Computed values

| Compound | Symmetry | System | experimental value | Method | Remark | Result |
|---|---|---|---|---|---|---|
| TiNiCuAl | P63mc | - | - | r2SCAN meta-GGA | - | phonon-limited resistivity at 300 K 62 μΩ cm |
| LiLaAg2 | R-3m | - | - | HSE06 hybrid DFT | - | density of states within about 0.2 eV of the Fermi level 0.567 states/eV per atom; mean Fermi velocity 4.880 10⁵ m/s; shear modulus (Hill average) 17.12 GPa; Young's modulus (Hill average) 45.74 GPa; elastic constant C11 69.22 GPa; elastic constant C12 33.30 GPa |
| TiCuZnIn | F-43m | - | - | HSE06 hybrid DFT | without LO-TO splitting | top optical phonon 212 cm-1 |
| CoPt2Al4 | R-3m | under biaxial strain of +2.4% in the (0001) plane | - | r2SCAN meta-GGA | - | strain normal to the (0001) plane -1.580 % |
| CaAlNbIr2 | I-4m2 | - | - | vdW-DF-C09 | - | volume 19 Å³/atom |
| Ga2TeS | R3m | - | - | GGA-PBEsol | - | volume 21 Å³/atom |
| TiW2Mo2C5 | P3m1 | - | - | r2SCAN meta-GGA | - | energy of formation -0.2 eV/atom |
| stannite-type copper magnesium tin sulfide | - | - | - | GGA-PBEsol | - | volume 20 Å³/atom |
| Sb2O2Se | P2_1/m | - | - | rVV10 | - | volume 23 Å³/atom |
| MgCdZn2O4 | Cmmm | - | - | r2SCAN meta-GGA | - | mean electron mass 0.22 m_e |
| zirconium(IV) selenide | P2_1/m | - | - | r2SCAN meta-GGA | - | mean distance from the Se site to its first shell of neighbours 2.776 Å |
| Sr2ScRuO6 | Fm-3m | - | - | HSE06 hybrid DFT | not the ground state | energy of formation -2.6 eV/atom |
| Ba4Te3O | Pm-3m | - | - | GGA-PBEsol | - | hole mass (harmonic mean over directions) 1.146 m_e; shear modulus (Hill average) 19.98 GPa; Young's modulus (Hill average) 50.32 GPa; elastic constant C11 83.28 GPa; elastic constant C12 10.69 GPa |
| NiSn | P6_3/mmc | -0.75% strain applied along the [0001] axis | - | HSE06 hybrid DFT | without LO-TO splitting | top optical phonon 270 cm-1 |
| Zr3Mg | Pmmm | on the lattice of Zr3Zn | - | PET-OMat-S (machine-learned potential) | - | lowest optical phonon at the zone centre (negative if imaginary) 113.1 cm⁻¹ |
| Mg3Hg2ZnS6 | P3m1 | - | - | DSH | - | computed smallest direct gap 2.169 eV |
| Si4Ge3Sn | Cm | -2% biaxial strain in the (001) plane | - | HSE06 hybrid DFT | - | volume 23 Å³/atom |
| Na2SnCd2Te4 | C2/m | - | - | GGA-PBEsol | - | shear modulus (Hill average) 7.07 GPa; Young's modulus (Hill average) 19.07 GPa; Poisson's ratio (Hill average) 0.349; longitudinal speed of sound in a polycrystal 2.378 km/s; transverse speed of sound in a polycrystal 1.146 km/s |
| SnGe4 | R3m | +1.6% uniaxial strain along [0001] | - | GGA-PBEsol | - | density of states within about 0.2 eV of the Fermi level 0.065 states/eV per atom; energy relative to the unstrained cell 2.207 meV/atom; uniaxial stress, positive in tension 1.686 GPa |
| ordered Ga0.75Al0.25P0.75As0.25 | Pmm2 | - | - | GGA-PBEsol | - | computed smallest direct gap 1.411 eV |
| LiFeF6 | P312 | with the lattice vectors of LiRuF6 | - | PBEsol+U | without LO-TO splitting | top optical phonon 662 cm-1 |
| WTiSi2 | Imm2 | - | - | vdW-DF-cx | doubtful: it includes the strain energy of another functional's geometry | energy of formation -0.3 eV/atom |
| Si3Se4 | Pbam | -1.6% strain applied along the [010] axis | - | r2SCAN meta-GGA | - | energy relative to the unstrained cell 5.139 meV/atom; uniaxial stress, positive in tension -1.536 GPa |
| lanthanum scandium oxide | P-6m2 | - | - | PET-OMat-S+D3(BJ) (machine-learned potential) | - | bulk modulus 111 GPa |
| BaCrNiAs2 | I-4m2 | pressurized to 12 GPa | - | r2SCAN meta-GGA | - | volume 18 Å³/atom |
| InCu2Sn4 | R-3m | - | - | GGA-PBEsol | - | lowest optical phonon at the zone centre (negative if imaginary) 54.12 cm⁻¹ |
| ordered Mg0.5Cd0.5S | R3m | pressurized to 3 GPa | - | r2SCAN meta-GGA | - | lowest optical phonon at the zone centre (negative if imaginary) 59.18 cm⁻¹; mean lattice thermal conductivity at 300 K 10.59 W/(m K); lattice thermal conductivity across the c axis at 300 K 12.03 W/(m K); lattice thermal conductivity along the c axis at 300 K 7.718 W/(m K); mean lattice thermal conductivity at 300 K with a single isotope of each element 10.92 W/(m K) |
| N2S3O2 | C2/c | - | - | PET-OMat-S+D3(BJ) (machine-learned potential) | doubtful: it relaxed to a cell whose proportions differ from the given one's by over 8%; without LO-TO splitting | top optical phonon 1138 cm-1 |
| ZrF4 | Fdd2 | - | - | r2SCAN meta-GGA | - | computed band gap 6.9 eV |
| ordered In0.5Ga0.5As | P3m1 | - | - | r2SCAN meta-GGA | - | volume 26 Å³/atom |
| frankdicksonite (barium difluoride) | - | initially fluorite-type | shear modulus 25.5 GPa (298 K, Hill average of single-crystal elastic constants, ultrasonic), Young's modulus 65.6 GPa, C11 92 GPa (single crystal, 298 K), C12 41.12 GPa (300 K, ultrasonic pulse-echo), C44 25.4 GPa (single crystal, 300 K, adiabatic) | r2SCAN meta-GGA | - | shear modulus (Hill average) 25.83 GPa; Young's modulus (Hill average) 68.04 GPa; elastic constant C11 95.06 GPa; elastic constant C12 45.45 GPa; elastic constant C44 26.53 GPa |
| SrMn2Sn2 | I4/mmm | - | - | HSE06 hybrid DFT | without LO-TO splitting | top optical phonon 197 cm-1 |